DFT results

| Compound | Space group | System | expt. | Method | Remark | net spin moment [μB per atom] |
|---|---|---|---|---|---|---|
| Gd3Mn6Co5B4 | P6/mmm, hexagonal | - | - | PBE+U | - | 0.39 |
| YNi4B4 | P42/nmc, tetragonal | - | - | DFT-PBE | - | 0.00 |
| ReAu2Cl6 | R-3 | - | - | rVV10 | not the ground state | 0.33 |
| Ni | Fm-3m | - | saturation moment per atom = 0.6 μB (bulk) | DFT-PBE | - | 0.62 |
| BaTi2FeF11 | I4/m, tetragonal | - | - | DFT-r2SCAN | - | 0.34 |
| Na2Ni3VO8 | Pc | - | - | DFT-r2SCAN | - | 0.21 |
| antiperovskite Fe3RhN | - | - | net moment = 1.66 μB/atom (from the saturation magnetisation) | DFT (LDA) | - | 1.61 |
| Fe3Co3Si2 | R3m, rhombohedral | -0.5% (0001) biaxial strain | unstrained Fe1.5Co1.5Si (alloy, Fm-3m): saturation moment per atom = 1.405 μB (1.8 K, SQUID magnetometry) | BLYP | - | 1.29 |
| LiVNBr | P-6m2, hexagonal | P = 6 GPa | - | DFT-r2SCAN | - | 0.25 |
| FeWSn2 | P21, monoclinic | +2.4% (010) biaxial strain | - | SCAN | - | 0.63 |
| NaNiHf2F11 | C2/m, monoclinic | - | - | DFT-r2SCAN | - | 0.13 |
| Na4MnCu3F12 | Im-3m, cubic | - | - | PBE+U | - | 0.10 |
| Be3CuO4 | Amm2, orthorhombic | - | - | DFT-PBEsol | - | 0.12 |
| MoFeB2 | Pmc21, orthorhombic | - | - | WC | - | 0.35 |
| Co2PtNi | Cmmm, orthorhombic | uniaxial strain ∥ [001]: -2.25% | - | SCAN | - | 1.21 |
| IrCo2 | P-3m1 | +2.4% uniaxial strain along [0001], other dimensions held | - | DFT (LDA) | not the ground state | 1.00 |